Computed values

Compound, Symmetry, Functional, Volume [Å³/atom], observed
HfZrAu2Ga2, "P-6m2, #187", r2SCAN, 18.4, -
K2GeAs2, "P-4m2, #115", r2SCAN+rVV10, 27.2, K2GeAs2 (Ibam): volume = 30.58 Å³/atom (diffraction)
Rb2PtI6, Fm-3m, r2SCAN+rVV10, 38.8, volume = 39.20 Å³/atom (diffraction)
K2AuAs, "Cmcm, #63", vdW-DF3-opt2, 28.8, -
KC2N3, "C2/c, #15", HSE06+D3, 14.2, KC2N3 (P21/c): volume = 17.37 Å³/atom (diffraction)
Tl2HgI4, "I-4, #82", PBE, 56.0, -
KLi2Cu3As2, "R-3m, #166", r2SCAN+rVV10, 18.1, -
Li2MgCl4, "R-3, #148", r2SCAN, 26.1, -
Na2ScInO4, "R-3m, #166", r2SCAN+rVV10, 11.9, -
Pb2TeSe, "R-3m, #166", LDA, 29.9, -
CeCl2F6, "Imm2, #44", r2SCAN+rVV10, 16.2, -
MgPtSn, "P63mc, #186", r2SCAN, 20.0, -